First-principles data

In experiments on YAl3B4O12 (R32) at ambient pressure, the optical gap is 7.5 eV (ultraviolet transmission cutoff). At the r²SCAN level, rhombohedral YAl3B4O12 (#155) (at 16 GPa) shows a theoretical band gap of 6.27 eV.
At the r²SCANh level, triclinic Li2C2N2SeS (#1) (P1 order with 67% unlike pairs) shows a theoretical band gap of 5.31 eV.
At the r²SCAN level, trigonal Ti3Hf3C4 (#156) (on the lattice of Ti3V3C4) shows a theoretical band gap of 0.00 eV.
According to HSE, tetragonal PdSn3Bi3 (#107) has a theoretical band gap of 0.00 eV.
At the optB86b-vdW level, Rh2RuAl4 (R3m) shows a theoretical band gap of 0.00 eV.
At the HSE level, orthorhombic Ag2SbGaSe4 (#40) shows a theoretical band gap of 0.31 eV.
According to TM, trigonal Ni2CoCuIn2 (#156) (+3% biaxial strain in the (0001) plane, other dimensions held) has a theoretical band gap of 0.00 eV.
At the LDA level, Sn2Ge3Se2Te3 (Imm2) shows a theoretical band gap of 0.00 eV.
According to LDA, orthorhombic Ti2NbVSi4 (#47) has a theoretical band gap of 0.00 eV.
According to LDA (VWN), tetragonal AgPbSeF (#129) (+2% biaxial strain in the (001) plane) has a theoretical band gap of 1.04 eV.
Experiment gives unstrained ZnV2O6 (C2/m) a band gap of 2.09 eV (powder, diffuse reflectance). According to B3LYP, monoclinic ZnV2O6 (#12) (on the lattice of CdV2O6) has a theoretical band gap of 4.00 eV.
At the LAK level, orthorhombic Ti4MoSi3 (#65) shows a theoretical band gap of 0.00 eV.
At the r²SCAN+rVV10 level, monoclinic Hf5PbSe8 (#12) (+1% biaxial strain in the (100) plane) shows a theoretical band gap of 0.00 eV.
At the r²SCAN+rVV10 level, triclinic C4Cl4S3 (#2) (at 1 GPa) shows a theoretical band gap of 2.06 eV.
At the GW (G₀W₀@r²SCAN) level, monoclinic HgAlGaSe2Te2 (#5) shows a theoretical band gap of 2.08 eV.
According to PBEsol+DMFT, RuCo4 (I4/m) has a theoretical band gap of 0.00 eV.
At the r²SCAN0 level, monoclinic BeZnSe2 (#8) shows a theoretical band gap of 4.48 eV.
According to HSE, hexagonal TaCu3Al2 (#194) has a theoretical band gap of 0.00 eV.
According to r²SCAN, monoclinic LuNbO4 (#13) (on the lattice of BiNbO4) has a theoretical band gap of 3.90 eV.
Experimentally, Lu2BiO2 (ThCr2Si2 type, I4/mmm) at ambient pressure has a band gap of 0 eV (a metal, no gap). According to HSE, tetragonal Lu2BiO2 (#139) (at 2.5 GPa) has a theoretical band gap of 0.00 eV.
According to r²SCAN, tetragonal MgY3Sn2 (#123) has a theoretical band gap of 0.00 eV.
According to r²SCAN, rhombohedral RbLi2BiCl6 (#148) has a theoretical band gap of 4.23 eV.
At the HISS level, hexagonal TiCr2AlC2 (#194) shows a theoretical band gap of 0.00 eV.
At the PBEsol+D3 level, trigonal In3Ga5Se5S3 (#156) (at 2 GPa) shows a theoretical band gap of 0.79 eV.